DFT results

## Na2BaMgP2O8 (space group P-3)
PBE results
lattice constant a: 5.352 Å
lattice constant c: 7.069 Å
density: 3.764 g/cm³
mean distance to the nearest neighbour: 1.805 Å
shortest distance from O to its first shell of neighbours: 1.538 Å
longest distance from O to its first shell of neighbours: 1.562 Å
observed: a = 5.304, c = 6.992 Å (diffraction)

## rhombohedral Co$_4$NiSi$_{10}$ (cobalt nickel silicide) (space group R$\bar{3}$m), ε$_{biax}$ = -3% in the (10$\bar{1}$0) plane
PBE results
lattice constant a: 3.846 Å
lattice constant c: 45.14 Å
density: 5.110 g/cm³
mean distance to the nearest neighbour: 2.267 Å
shortest distance from Si to its first shell of neighbours: 2.238 Å
longest distance from Si to its first shell of neighbours: 2.736 Å

## tetragonal CdTl$_2$GeTe$_4$ (space group I$\bar{4}$2m), -1% uniaxial strain parallel to [001]
PBEsol results
lattice constant a: 8.344 Å
lattice constant c: 6.906 Å
density: 7.626 g/cm³
mean distance to the nearest neighbour: 2.858 Å
shortest distance from Ge to its first shell of neighbours: 2.629 Å
longest distance from Ge to its first shell of neighbours: 2.629 Å
observed: unstrained CdTl2GeTe4 (I-42m): a = 8.383 Å

## monoclinic W$_2$V$_4$RuTiO$_{20}$ (space group Pm)
PBE results
lattice constant a: 6.860 Å
lattice constant b: 5.495 Å
lattice constant c: 11.82 Å
density: 3.879 g/cm³
mean distance to the nearest neighbour: 1.754 Å
β of the conventional cell: 92.27 °

## rhombohedral ZnPtF$_6$ (zinc platinum fluoride) (space group R$\bar{3}$)
PBEsol results
lattice constant a: 4.989 Å
lattice constant c: 13.73 Å
density: 6.304 g/cm³
mean distance to the nearest neighbour: 1.952 Å
observed: a = 4.98, c = 13.82 Å (diffraction), density = 6.31 g/cm³ (LiSbF6 type, powder)

## cubic tin ditelluride (space group Fd$\bar{3}$m)
PBEsol results
lattice constant a: 11.34 Å
density: 6.806 g/cm³
mean distance to the nearest neighbour: 2.976 Å

## Fe2CoNi (space group P4/mmm)
PBEsol results
lattice constant a: 2.885 Å
lattice constant c: 15.83 Å
density: 8.671 g/cm³
mean distance to the nearest neighbour: 2.426 Å
shortest distance from Ni to its first shell of neighbours: 2.413 Å
longest distance from Ni to its first shell of neighbours: 2.885 Å

## orthorhombic Mg$_3$Hf$_2$O$_7$ (magnesium hafnium oxide) (space group Cmc2$_1$), ε$_{biax}$ = +3% in the (001) plane
r2SCAN results
lattice constant a: 19.05 Å
lattice constant b: 5.484 Å
lattice constant c: 5.337 Å
density: 6.458 g/cm³
mean distance to the nearest neighbour: 2.044 Å
shortest distance from Hf to its first shell of neighbours: 2.052 Å

## Sr2MnCoO6 (space group P4/mmm)
LDA results
lattice constant a: 3.715 Å
lattice constant c: 7.552 Å
density: 6.136 g/cm³
mean distance to the nearest neighbour: 2.012 Å
shortest distance from Mn to its first shell of neighbours: 1.857 Å
longest distance from Mn to its first shell of neighbours: 1.863 Å

## orthorhombic Sr-Fe-Pt compound SrFePt (space group Imma), -1.2% uniaxial strain parallel to [100]
PBEsol results
lattice constant a: 5.081 Å
lattice constant b: 5.687 Å
lattice constant c: 7.680 Å
density: 10.13 g/cm³
mean distance to the nearest neighbour: 2.770 Å
shortest distance from Sr to its first shell of neighbours: 3.064 Å

## orthorhombic ordered Ge$_{0.25}$Si$_{0.75}$O$_2$ (space group Immm), -4.5% uniaxial strain parallel to [010]
PBEsol results
lattice constant a: 5.545 Å
lattice constant b: 5.713 Å
lattice constant c: 6.009 Å
density: 4.970 g/cm³
mean distance to the nearest neighbour: 1.759 Å
shortest distance from Si to its first shell of neighbours: 1.719 Å

## tetragonal Fe-Co-Ni compound Fe$_2$Co$_3$Ni$_3$ (space group P4mm)
PBE results
lattice constant a: 3.549 Å
lattice constant c: 7.077 Å
density: 8.656 g/cm³
mean distance to the nearest neighbour: 2.496 Å